DFT results

Calculations on C_N (site 1 of 2) in beta-trigermanium tetranitride (site fraction 1/16) with HSEsol yield a theoretical widest gap near the Fermi level of 1.946 eV, a theoretical gap between filled and empty levels of 1.946 eV, a net spin moment of the cell of 1 μB and a largest spin moment on one atom of 0.415 μB.

With RPBE+D3, we obtain for a neutral Al interstitial in In3AlO6 [R3] (40-atom cell) a theoretical widest gap near the Fermi level of 1.228 eV and a theoretical gap between filled and empty levels of 0.000 eV.

Calculations on neutral V_N (next to 1 B) in AlBN2 [R3m] (28-atom supercell) with PBE0 yield a theoretical widest gap near the Fermi level of 2.854 eV, a theoretical gap between filled and empty levels of 1.720 eV, a net spin moment of the cell of 1 μB and a largest spin moment on one atom of 0.274 μB.

Calculations on Ni_Al in ordered Ga0.5Al0.5P0.5Sb0.5 [Cm] (1 in every 9, with -1.5% equibiaxial strain parallel to (10-10) in the ordered crystal's frame) with HSE06 (remark: doubtful: the step to a band edge, which was taken from another method's bands, may not hold here) yield a theoretical widest gap near the Fermi level of 0.438 eV.

With PBE0, we obtain for N_O (next to 1 Hf and 1 Sn) in SnHfO4 [Pmma] (12.5% N-doped) a theoretical widest gap near the Fermi level of 3.499 eV, a theoretical gap between filled and empty levels of 3.499 eV, a net spin moment of the cell of 1 μB and a largest spin moment on one atom of 0.598 μB.

With HSE06@PBE, we obtain for a neutral O interstitial in rutile-type ZrO2 [P42/mnm] (24-atom cell) a theoretical widest gap near the Fermi level of 5.632 eV and a theoretical gap between filled and empty levels of 5.632 eV. In experiments on undoped ZrO2 (phase not stated), the band gap is 5.7 eV (approximate).

Calculations on Al2GaSb3 [P3m1] with LDA yield a theoretical widest gap near the Fermi level of 0.293 eV and a theoretical gap between filled and empty levels of 0.293 eV.

With r2SCAN, we obtain for Ga substituting for Ge in Mg2Zn2SiGeS8 [C2/m] (1 in 4) a theoretical widest gap near the Fermi level of 0.436 eV and a theoretical gap between filled and empty levels of 0.000 eV.

Calculations on InGa2AlO6 [Cm] with PBE yield a theoretical widest gap near the Fermi level of 2.022 eV and a theoretical gap between filled and empty levels of 2.022 eV.

Calculations on neutral Se_Te (site 1 of 3) in ordered GeSe0.5Te0.5 [Cm] (36-atom supercell) with optB88-vdW yield a theoretical widest gap near the Fermi level of 0.356 eV and a theoretical gap between filled and empty levels of 0.356 eV.

Calculations on CuAu-ordered Ga2PAs [P-4m2] with HSE06@PBE yield a theoretical widest gap near the Fermi level of 1.873 eV and a theoretical gap between filled and empty levels of 1.873 eV. As measured, Ga2PAs (alloy, F-43m) has a band gap of 2.0 eV (300 K).

Calculations on Al2GaAs3 [P3m1] (biaxial ε∥ = +1% in (0001) ∥ {111}_cubic) with LDA yield a theoretical widest gap near the Fermi level of 0.865 eV and a theoretical gap between filled and empty levels of 0.865 eV.

With PBEsol, we obtain for neutral V_N (site 1 of 3) in ordered In0.4Ga0.6N [C2] (30-atom supercell) a theoretical widest gap near the Fermi level of 1.529 eV and a theoretical gap between filled and empty levels of 0.000 eV. In experiments on In0.4Ga0.6N (alloy, P63mc), the band gap is 2.05 eV (film, optical transmission).

With vdW-DF-cx, we obtain for Ge3Sn3N8 [R-3m] a theoretical widest gap near the Fermi level of 0.478 eV and a theoretical gap between filled and empty levels of 0.478 eV.

Calculations on Ga_Ge in ordered Ge0.5Si0.5O2 [P-42_1m] (site fraction 1/4) with PBEsol yield a theoretical widest gap near the Fermi level of 3.137 eV and a theoretical gap between filled and empty levels of 0.000 eV.

With PBEsol, we obtain for kesterite ZnAg2GeS4 a theoretical widest gap near the Fermi level of 0.867 eV and a theoretical gap between filled and empty levels of 0.867 eV. Measurements on ZnAg2GeS4 (tetragonal, I-42m) find a band gap of 2.5 eV.

Calculations on a neutral N vacancy (site 2 of 2) in beta-Si3N4 [P63/m] (42-atom cell) with HSEsol yield a theoretical widest gap near the Fermi level of 3.205 eV, a theoretical gap between filled and empty levels of 0.000 eV, a net spin moment of the cell of 1 μB and a largest spin moment on one atom of 0.051 μB. Experiment gives undoped Si3N4 (amorphous) a band gap of 5.0 eV (298 K).

With PBE, we obtain for ordered CdS0.25Te0.5Se0.25 [Pmm2] a theoretical widest gap near the Fermi level of 0.490 eV and a theoretical gap between filled and empty levels of 0.490 eV.

Calculations on Ca_Cs in caesium cadmium fluoride [R-3m] (1 in every 8, with +3% equibiaxial strain parallel to (111) in the ordered crystal's frame) with HSE06 yield a theoretical widest gap near the Fermi level of 4.548 eV, a theoretical gap between filled and empty levels of 0.000 eV, a net spin moment of the cell of 1 μB and a largest spin moment on one atom of 0.053 μB.

With GLLB-SC, we obtain for ordered Cd0.75Zn0.25S0.5Se0.5 [R3m] a theoretical widest gap near the Fermi level of 1.794 eV and a theoretical gap between filled and empty levels of 1.794 eV.

With HSE06@PBE, we obtain for N_O in low quartz (silicon(IV) oxide) (5.56% N-doped) a theoretical widest gap near the Fermi level of 3.664 eV, a theoretical gap between filled and empty levels of 2.882 eV, a net spin moment of the cell of 1 μB and a largest spin moment on one atom of 0.284 μB. Experiment gives undoped SiO2 (quartz, P3121) a band gap of 9.0 eV (approximate).

With PBEsol, we obtain for neutral V_Be in anhydrous beryllium sulfate [I-4] (30-atom supercell) a theoretical widest gap near the Fermi level of 6.188 eV and a theoretical gap between filled and empty levels of 0.194 eV.

Calculations on ScNaRbCsF6 [F-43m] with PBE yield a theoretical widest gap near the Fermi level of 7.133 eV and a theoretical gap between filled and empty levels of 7.133 eV.

Calculations on Zn substituting for Ga in ScCu2GaO4 [P-3m1] (1 in 4) with r2SCAN yield a theoretical widest gap near the Fermi level of 1.708 eV and a theoretical gap between filled and empty levels of 0.000 eV.